Simulation summary

When the (110) facet of NbC in F-43m, no. 216 (8.6 Å thick film) is calculated with PBE, the average distance from each atom to its closest neighbor is 2.041 Å, the geometric slab thickness excluding atomic radii is 6.868 Å and the shortest interatomic contact is 2.015 Å.

When the (010) surface of Pb3Sn2Se2Te3 in Imm2 (6.3 Å film) is calculated with LDA (remark: doubtful: it includes the strain energy of another functional's geometry), the surface formation energy is 0.29 J/m².

We ran LDA on the (001) facet of NaBiSe2 in Fd-3m, no. 227 (15.1 Å thick film) (remark: doubtful: it includes the strain energy of another functional's geometry) and found that its surface formation energy is 0.39 J/m².

We ran PBE+D3(BJ) on the (0001) facet of beta-Si3N4 (7.3 Å thick film) and found that its VBM depth below vacuum is 5.57 eV.

We ran PBE on bct Sn in I4/mmm and found that its lattice constant a is 3.557 Å, its lattice parameter c is 4.425 Å, its ρ is 7.044 g/cm^3, its average distance from each atom to its closest neighbor is 3.349 Å and its shortest interatomic contact is 3.349 Å. As measured, it has a = 3.182, c = 5.831 Å (diffraction). As measured, Sn (β (white), I41/amd) has a density of 7290 kg/m³ (293 K).

We ran r²SCAN+D3(BJ)-ATM on TiAgAl2 in P4/mmm and found that its incompressibility is 121 GPa.

We ran PBE+D3(BJ) on In4Ga4As6SbP in Pm, no. 6 (remark: doubtful: it includes the strain energy of another functional's geometry) and found that its mixing energy relative to In2Ga2As3Sb and In2Ga2As3P in the R3m structure is 3.322 meV atom⁻¹.

We ran SevenNet-0 (machine-learned potential) on the (110) surface of rock-salt LiCl in Fm-3m (19.7 Å film) and found that its surface formation energy is 0.32 J/m².

We ran PBEsol on the (11-20) facet of hcp Y (5.4 Å thick film) and found that its electronic density of states near the Fermi level (within about 0.2 eV) is 2.063 states/eV per atom.

When the (100) facet of W2MoGe2Si4 in Fmm2, no. 42 (6.9 Å thick film) is calculated with r²SCAN+SOC, the electronic density of states near the Fermi level (within about 0.2 eV) is 0.641 states/eV per atom.

We ran PBE on a neutral O interstitial (O_i) in InGaZnO4 in R3m, no. 160 (28-atom supercell) and found that its maximum atomic displacement in the host lattice is 0.674 Å.

We ran PW91 on PdPtHgTe3 in C2/m and found that its electronic density of states near the Fermi level (within about 0.4 eV) is 0.293 states/eV per atom and its mixing energy relative to Pt2HgTe3 and Pd2HgTe3 in the P-3m1 structure is 0.093 meV atom⁻¹.

We ran PET-OMAD-S (machine-learned potential) on Hf2TiC3 in P-3m1, no. 164 and found that its frequency of the lowest Γ-point optical mode (negative values denote imaginary frequencies) is 115.5 1/cm.

We ran PBE on Hf3ZrN4 in I4/mmm and found that its lattice constant a is 4.551 Å and its lattice parameter c is 9.096 Å.

We ran PBE on a neutral Si-site vacancy (V_Si) in ordered Sn0.5Si0.5O2 in P-42_1m, no. 113 (24-atom supercell) and found that its maximum atom-resolved spin moment is 0.515 Bohr magnetons.

When orthorhombic Sb2Se3 is calculated with rev-vdW-DF2, the average volume per atom is 27.4 Å³/atom. In the lab, it shows a volume of 26.92 Å³/atom (diffraction).